1. Mg$_{3}$Cd$_{3}$S$_{2}$Se$_{4}$ [Cm], substitutional Bi impurity at the Se site ($\mathrm{Bi_{Se}}$) (site 2 of 4), 1/12 substitution: r2SCAN calculated widest band gap in the vicinity of the Fermi level 0.946 eV, calculated electronic gap between occupied and empty levels 0.000 eV
2. BaInCrF$_{6}$ [P3m1]: r2SCAN calculated widest band gap in the vicinity of the Fermi level 2.967 eV, calculated electronic gap between occupied and empty levels 2.967 eV
3. α-WO$_{3}$ [P4/nmm], substitutional Si impurity at the W site ($\mathrm{Si_{W}}$), 1/8 substitution: sX-LDA (remark: doubtful) calculated widest band gap in the vicinity of the Fermi level 1.065 eV [experimental value: undoped WO3 (phase not stated): band gap = 2.8 eV (orthorhombic)]
4. ordered CdS$_{0.4}$Se$_{0.6}$ [I$\bar{4}$m2], neutral Cd vacancy ($\mathrm{V_{Cd}}$) (next to 4 Se), 30-atom host supercell: r2SCAN+rVV10 calculated widest band gap in the vicinity of the Fermi level 1.214 eV, calculated electronic gap between occupied and empty levels 0.000 eV
5. inverse spinel NiFe$_{2}$O$_{4}$ [Imma], substitutional Au impurity at the Ni site ($\mathrm{Au_{Ni}}$), 1/4 substitution: HSE12s calculated widest band gap in the vicinity of the Fermi level 1.872 eV, calculated electronic gap between occupied and empty levels 1.872 eV, net μ$_{spin}$ per cell 45 Bohr magnetons, maximum local spin moment 4.294 Bohr magnetons
6. B20 RuGe, substitutional Sn impurity at the Ge site ($\mathrm{Sn_{Ge}}$), x_Sn = 12.5%: HSE03 calculated widest band gap in the vicinity of the Fermi level 0.408 eV, calculated electronic gap between occupied and empty levels 0.408 eV [experimental value: undoped RuGe (B20 cubic, P213): band gap = 0.15 eV (ceramic, electrical resistivity)]
7. fergusonite LuNbO4 [C2/c]: MGGAC calculated widest band gap in the vicinity of the Fermi level 4.215 eV, calculated electronic gap between occupied and empty levels 4.215 eV
8. chalcopyrite CuBSe$_{2}$, substitutional Bi impurity at the Cu site ($\mathrm{Bi_{Cu}}$), 1/10 substitution: LDA calculated widest band gap in the vicinity of the Fermi level 0.751 eV, calculated electronic gap between occupied and empty levels 0.192 eV
9. KInO$_{2}$ [R$\bar{3}$m]: PBEsol+D3(BJ) calculated widest band gap in the vicinity of the Fermi level 2.212 eV, calculated electronic gap between occupied and empty levels 2.212 eV
10. CaPbHf$_{2}$O$_{6}$ [Imm2]: DD-RSH-CAM calculated widest band gap in the vicinity of the Fermi level 5.212 eV, calculated electronic gap between occupied and empty levels 5.212 eV
11. Sr$_{2}$PtH$_{4}$ [I4/mmm], substitutional Co impurity at the Pt site ($\mathrm{Co_{Pt}}$), 1/5 substitution: HSE06 (remark: doubtful) calculated widest band gap in the vicinity of the Fermi level 1.006 eV
12. ordered Mg$_{0.5}$Cd$_{0.5}$Se$_{0.75}$Te$_{0.25}$ [Cm], substitutional Tl impurity at the Cd site ($\mathrm{Tl_{Cd}}$) (next to 4 Se), 1/8 substitution: HSE06 (remark: doubtful: a hybrid seldom loses a moment, so this one has probably kept a false state from its start) calculated widest band gap in the vicinity of the Fermi level 1.380 eV, calculated electronic gap between occupied and empty levels 0.000 eV, net μ$_{spin}$ per cell 0.000 Bohr magnetons, maximum local spin moment 0.000 Bohr magnetons
13. BaSrGeO$_{4}$ [P2$_{1}$/m], neutral O vacancy ($\mathrm{V_{O}}$) (site 3 of 3), 28-atom host supercell: TM calculated widest band gap in the vicinity of the Fermi level 2.802 eV, calculated electronic gap between occupied and empty levels 2.802 eV
14. pyrochlore Lu$_{2}$Ti$_{2}$O$_{7}$: r2SCAN+rVV10 calculated widest band gap in the vicinity of the Fermi level 3.056 eV, calculated electronic gap between occupied and empty levels 3.056 eV
15. AgC$_{4}$N$_{3}$ [Ima2], substitutional As impurity at the C site ($\mathrm{As_{C}}$) (site 3 of 3), 1/32 substitution: HSE06+D3(BJ) (remark: doubtful) calculated widest band gap in the vicinity of the Fermi level 1.585 eV
16. BaCaZnS$_{3}$ [Cmcm]: HSE06 calculated widest band gap in the vicinity of the Fermi level 3.155 eV, calculated electronic gap between occupied and empty levels 3.155 eV
17. CdI2-type SiS$_{2}$: r2SCAN-L calculated widest band gap in the vicinity of the Fermi level 1.624 eV, calculated electronic gap between occupied and empty levels 1.624 eV
18. gittinsite (CaZrSi$_{2}$O$_{7}$), substitutional Bi impurity at the Si site ($\mathrm{Bi_{Si}}$), 1/6 substitution: PBEsol calculated widest band gap in the vicinity of the Fermi level 3.091 eV, calculated electronic gap between occupied and empty levels 0.275 eV
19. HgCN2 [P21/c], As substituting for C, 1 in 8: HSE06 calculated widest band gap in the vicinity of the Fermi level 1.383 eV, calculated electronic gap between occupied and empty levels 1.201 eV, net μ$_{spin}$ per cell 1 Bohr magnetons, maximum local spin moment 0.365 Bohr magnetons
20. RbLiTe [P4/nmm], substitutional Ba impurity at the Rb site ($\mathrm{Ba_{Rb}}$), 1/16 substitution: MS1 calculated widest band gap in the vicinity of the Fermi level 2.859 eV, calculated electronic gap between occupied and empty levels 0.000 eV
21. B-Ta$_{2}$O$_{5}$ [C2/c], substitutional Ge impurity at the Ta site ($\mathrm{Ge_{Ta}}$), 1/8 substitution: PBEsol calculated widest band gap in the vicinity of the Fermi level 2.967 eV, calculated electronic gap between occupied and empty levels 0.039 eV [experimental value: undoped Ta2O5 (phase not stated): band gap = 4.2 eV (300 K)]
22. TlIO$_{3}$ [R3m], neutral Tl vacancy ($\mathrm{V_{Tl}}$), 45-atom host supercell: HSE06 (remark: doubtful: a missing or small moment may come from starting with too little spin, or none) calculated widest band gap in the vicinity of the Fermi level 2.846 eV, calculated electronic gap between occupied and empty levels 0.000 eV
23. K$_{3}$SeO$_{4}$F [I4/mcm]: r2SCAN+D3(BJ) calculated widest band gap in the vicinity of the Fermi level 5.013 eV, calculated electronic gap between occupied and empty levels 5.013 eV
24. Ba$_{3}$InS$_{4}$Cl [I4/mcm], neutral S vacancy ($\mathrm{V_{S}}$), 36-atom host supercell: HSE06 calculated widest band gap in the vicinity of the Fermi level 2.870 eV, calculated electronic gap between occupied and empty levels 2.870 eV
25. TeO$_{3}$ [P6$_{3}$22], neutral Te vacancy ($\mathrm{V_{Te}}$), 48-atom host supercell: r2SCAN calculated widest band gap in the vicinity of the Fermi level 0.734 eV, calculated electronic gap between occupied and empty levels 0.734 eV [experimental value: undoped TeO3 (VF3-type rhombohedral (phase I, beta-TeO3), R-3c): band gap = 3.25 eV (powder)]
26. LiSbS$_{2}$ [R$\bar{3}$]: HSE06 calculated widest band gap in the vicinity of the Fermi level 1.926 eV, calculated electronic gap between occupied and empty levels 1.926 eV
27. ordered PbS$_{0.75}$Se$_{0.25}$ [R$\bar{3}$m], neutral Pb vacancy ($\mathrm{V_{Pb}}$) (next to 6 S), 32-atom host supercell: HSE06 calculated widest band gap in the vicinity of the Fermi level 0.733 eV, calculated electronic gap between occupied and empty levels 0.000 eV
28. delafossite CuAlO$_{2}$ [R$\bar{3}$m]: HISS calculated widest band gap in the vicinity of the Fermi level 4.478 eV, calculated electronic gap between occupied and empty levels 4.478 eV
29. MnRh$_{2}$S$_{4}$ [I4$_{1}$/amd]: B1WC calculated widest band gap in the vicinity of the Fermi level 1.740 eV, calculated electronic gap between occupied and empty levels 1.740 eV, maximum local spin moment 4.270 Bohr magnetons
30. WMoSSe3 [Pmm2], neutral S-on-Se antisite (site 2 of 3), 48-atom cell: HISS calculated widest band gap in the vicinity of the Fermi level 1.585 eV, calculated electronic gap between occupied and empty levels 1.585 eV
31. moganite (SiO$_{2}$), substitutional Br impurity at the O site ($\mathrm{Br_{O}}$) (site 1 of 3), 1/24 substitution: DD-RSH-CAM (remark: doubtful) calculated widest band gap in the vicinity of the Fermi level 5.218 eV [experimental value: undoped SiO2 (phase not stated): band gap = 9.0 eV (300 K)]
32. chalcopyrite ZnGeAs2 [I-42d], In substituting for Ge, 1 in 10: HSE06 calculated widest band gap in the vicinity of the Fermi level 0.959 eV, calculated electronic gap between occupied and empty levels 0.000 eV [experimental value: undoped ZnGeAs2 (I-42d): band gap = 1.15 eV]